With DFT (r2SCAN), we obtain for antiperovskite Er₃InC (remark: 4f levels left out) a computed bandgap of 0.00 eV.

With hybrid DFT (HSE06), we obtain for Na4Mn2Sc3RhO10 (P-3m1) a computed bandgap of 0.00 eV.

With hybrid DFT (HSE06), we obtain for thallium aluminum telluride (TlAlTe₂) (I4̄2d) a computed bandgap of 2.34 eV.

With hybrid DFT (HSE06), we obtain for MoSiO₅ (P4/n) a computed bandgap of 3.74 eV.

With r²SCANh, we obtain for GaTiTaO6 (P42nm) a computed bandgap of 3.26 eV.

Calculations on nickel platinum oxide (Ni₂PtO₄) (Cmmm) with hybrid DFT (HSE06) yield a computed bandgap of 3.91 eV.

With r²SCAN+U, we obtain for Na₂Mn₃SiO₆ (P3̄1m) a computed bandgap of 1.47 eV.

With DFT (r2SCAN), we obtain for ThNi₂Ir₃ intermetallic (P6/mmm) a computed bandgap of 0.00 eV.

Calculations on barium beryllium phosphide (BaBe₅P₄) (I4̄m2) with DFT (r2SCAN) yield a computed bandgap of 0.16 eV.

With hybrid DFT (HSE06), we obtain for Cu2FeAlTe4 (P-4m2) a computed bandgap of 0.97 eV.

Calculations on Cu2BeGeSe4 (I-4) with hybrid DFT (HSE06) yield a computed bandgap of 1.38 eV.

Calculations on Th₂OsH₃O₂ (Immm) with r²SCAN+rVV10 yield a computed bandgap of 0.00 eV.

With r²SCAN+rVV10, we obtain for TiRh₃Bi₁₂ intermetallic (R3̄) a computed bandgap of 0.00 eV.

Calculations on yttrium magnesium telluride (Y₂MgTe₄) (C222) (non-spin-polarized) with r²SCAN+rVV10 yield a computed bandgap of 0.82 eV.

Calculations on VSi₂N₄ (P6₃/mmc) with DFT (r2SCAN) yield a computed bandgap of 0.43 eV.

Calculations on lanthanum iron aluminum oxide (La₂FeAlO₆) (R3̄) with r²SCAN+U yield a computed bandgap of 2.67 eV.

Calculations on CoNi₂In₅ intermetallic (C222) with DFT (r2SCAN) yield a computed bandgap of 0.00 eV.

Calculations on Ta₃V intermetallic (Cmmm) with DFT (r2SCAN) yield a computed bandgap of 0.00 eV.

Calculations on SrNd2ZnO5 (Pna21) (no spin) with DFT (r2SCAN) (remark: 4f levels left out) yield a computed bandgap of 3.55 eV.

Calculations on Hf₃BN₅ (Pbam) with DFT (r2SCAN) yield a computed bandgap of 0.59 eV.

Calculations on TiP₂TeSe₅ (Cc) with r²SCANh yield a computed bandgap of 1.77 eV.

Calculations on copper oxide (CuO) (Cccm) with HSEsol yield a computed bandgap of 2.39 eV.

Calculations on GdIrO3 (P21/c) with DFT (r2SCAN) yield a computed bandgap of 0.00 eV.

Calculations on Ag₂Hg₂GeO₅ (P4̄) with r²SCAN+rVV10 yield a computed bandgap of 0.16 eV.

With hybrid DFT (HSE06), we obtain for zinc iron sulfide (Zn₃Fe₄S₉) (P1) a computed bandgap of 1.65 eV.

With hybrid DFT (HSE06), we obtain for potassium indium selenide (KInSe₂) (C2/c) a computed bandgap of 2.53 eV. In the lab, KInSe2 (C2/c) shows a band gap of 2.71 eV (film, UV/visible spectroscopy).

With r²SCAN+U+rVV10, we obtain for nickel zirconium tin oxide (NiZrSnO₆) (P321) a computed bandgap of 1.44 eV.

Calculations on titanium vanadium oxide (TiV₂O₆) (P2/c) with r²SCAN+U yield a computed bandgap of 0.37 eV.

With r²SCAN+U, we obtain for BaLa2MnO6 (Cmcm) a computed bandgap of 1.41 eV.

With DFT (r2SCAN), we obtain for Fe5CoPt2 (R-3m) a computed bandgap of 0.00 eV.

Calculations on Ba₂V₅SbAs₄ (I4/m) with DFT (r2SCAN) yield a computed bandgap of 0.00 eV.

With DFT (r2SCAN), we obtain for lead silicide (PbSi₆) (R3̄m) a computed bandgap of 0.00 eV.